Computed values

SevenNet-l3i5 (machine-learned potential) gives Ti2Pt3 [C2/m] a volume per atom of 16 Å^3/atom. DFT-LDA predicts that V2Sn [I4/mmm] (at 6 GPa) has a volume per atom of 14 Å^3/atom. hybrid DFT (HSE06) gives CuNbVO6 [P1] a volume per atom of 14 Å^3/atom. MACE-MPA-0 (machine-learned potential) predicts that Pt5InAl4 [P4/mmm] has a volume per atom of 15 Å^3/atom. PET-OMat-S+D3(BJ) (machine-learned potential) predicts that MgBe3Se4 [P63mc] has a volume per atom of 19 Å^3/atom. DFT (PBEsol) gives CdZnGeSe4 [I-4] a volume per atom of 25 Å^3/atom. As measured, LiNbO3 (R3c) at ambient pressure has a volume of 10.61 Å³/atom (293 K, diffraction). DFT (PBEsol) gives ferroelectric LiNbO3 (at 12 GPa) a volume per atom of 10 Å^3/atom. r2SCAN+rVV10 predicts that NiAu2In [P4/mmm] has a volume per atom of 16 Å^3/atom. DFT-LDA gives Y6InBiO2 [Fm-3m] (-0.5% uniaxial strain along [110]) a volume per atom of 21 Å^3/atom. mBEEF predicts that CaAuAs [P-6m2] has a volume per atom of 23 Å^3/atom. MACE-MPA-0+D3(BJ) (machine-learned potential) predicts that CdAlBiS [R3m] has a volume per atom of 28 Å^3/atom. MACE-MPA-0+D3(BJ) (machine-learned potential) predicts that Ac4Se3STe2 [Cm] has a volume per atom of 33 Å^3/atom. MACE-MPA-0 (machine-learned potential) predicts that Sr2Pd3Ge [R-3m] has a volume per atom of 21 Å^3/atom. optB88-vdW predicts that TiCoCuSn [F-43m] has a volume per atom of 15 Å^3/atom. In the lab, unstrained HfPt3 (P63/mmc) shows a volume of 15.83 Å³/atom (diffraction). DFT (r2SCAN) gives L12 HfPt3 (-1.5% biaxial strain in the (001) plane) a volume per atom of 16 Å^3/atom. hybrid DFT (HSE06) gives orthorhombic SrCuO2 a volume per atom of 14 Å^3/atom. SevenNet-0 (machine-learned potential) predicts that KAgAl2S4 [I-42m] has a volume per atom of 24 Å^3/atom. DFT (PBEsol) gives Lu2RhNi [P4/mmm] a volume per atom of 18 Å^3/atom. As measured, Mg3BN3 (P63/mmc) has a volume of 12.46 Å³/atom (diffraction). AM05 predicts that Mg3BN3 [P4/mmm] has a volume per atom of 11 Å^3/atom. DFT-LDA predicts that scheelite-type BaWO4 [I41/a] (started as I41/a) has a volume per atom of 16 Å^3/atom. hybrid DFT (HSE06) predicts that TaCo2P2 [P-3m1] has a volume per atom of 13 Å^3/atom. hybrid DFT (HSE06) predicts that MgNiCuSn [F-43m] has a volume per atom of 15 Å^3/atom. MS-PBEl predicts that KCaI3 [R-3] has a volume per atom of 49 Å^3/atom. r2SCAN+D4 gives Mg2Hg4Se5S [Cm] (-0.75% biaxial strain in the (100) plane) a volume per atom of 27 Å^3/atom.